Calculated properties

At the GGA-PBE level, Au₃Li₂Rb in P3̄m1, #164 shows a formation enthalpy of -0.38 eV per atom.
At the r²SCAN level, the (001) surface plane of SnS₂ in Fd3̄m, #227 (film 7.8 angstroms in thickness) shows an average nearest-neighbour interatomic distance of 2.516 Å, a slab thickness between the outermost nuclei of 5.688 Å and a minimum interatomic distance of 2.466 Å.
According to DFT-LDA, AlGaO3 in R3c has an a of 4.850 Å, a c-axis length of 13.09 Å, a density of 5.408 g/cc, an average nearest-neighbour interatomic distance of 1.870 Å and an average bond length from Ga to its 6 closest atoms of 1.987 Å.
At the GGA-PBE level, the Mo_Nb defect (site 2 of 2) in NbSiC₂ in P3m1, #156 (sublattice concentration 1/8) shows a D(E) averaged from about 0.4 eV below to about 0.4 eV above EF of 0.324 states/eV per atom.
At the HSEsol level, Cd substituting for Al in In2GaAlN4 in P3m1 (1 in 4) (remark: doubtful) shows a total spin moment ms of the cell of 0.000 μ_B and a largest atomic spin magnetic moment of 0.003 μ_B.
At the GGA-PBE level, the (111) surface plane of bcc Fe in Im3̄m, #229 (film 11.3 angstroms in thickness) shows a D(E) averaged from about 0.2 eV below to about 0.2 eV above EF of 1.160 states/eV per atom, a spin polarization ratio near the Fermi energy of 23.16 % and a largest atomic spin magnetic moment of 2.700 μ_B.
At the GGA-PBE level, the (010) surface plane of M'-TaYO₄ in P2/c, #13 (film 16.6 angstroms in thickness) shows an EA of 3.46 eV.
According to r²SCAN, a nanosheet of CrVBr₆ has a magnetization M of 0.62 μ_B/atom.
At the GGA-PBEsol level, the (010) surface plane of Zn₂MgO₃ in Imm2, #44 (film 9.7 angstroms in thickness) shows an EA of 4.46 eV.
At the r²SCAN level, NiMnCoFe in P4mm, #99 shows a calculated energy gap of 0.00 eV.
At the GGA-PBEsol level, the Ga_Ge defect in a sheet of GeSc₂Te₄ (sublattice concentration 1/4) (remark: doubtful) shows a total spin moment ms of the cell of 0.379 μ_B and a largest atomic spin magnetic moment of 0.047 μ_B.
According to HSE06@PBE, GaAl2N3 in P3m1 has a calculated energy gap of 4.34 eV. Experimentally, GaAl2N3 (alloy, P63mc) has a band gap of 4.87 eV (film, optical transmittance and reflectance).
According to rev-vdW-DF2, a nanosheet of CoFeP₂S₆ in C2, #5 (2L) has a magnetization M of 0.50 μ_B/atom.
According to HSE06@PBE, WMoS4 in Cm has a calculated energy gap of 1.33 eV. When WMoS4 (alloy, P63/mmc) is measured, the band gap is 1.4 eV (photoluminescence at ambient conditions).
According to GGA-PBE, the neutral V_S defect (site 3 of 3) in Mo₃WS₃Se₅ in P3m1, #156 (36-atom host supercell, chemical potentials taken from the elemental phases) (remark: doubtful: it includes the strain energy of another functional's geometry) has a defect formation enthalpy ΔHf of 2.96 eV.
According to GGA-PBE, the (010) surface plane of InGa₂P₂As in Imm2, #44 (film 6.0 angstroms in thickness) (remark: doubtful: it includes the strain energy of another functional's geometry) has an E_surf of 0.72 J/m².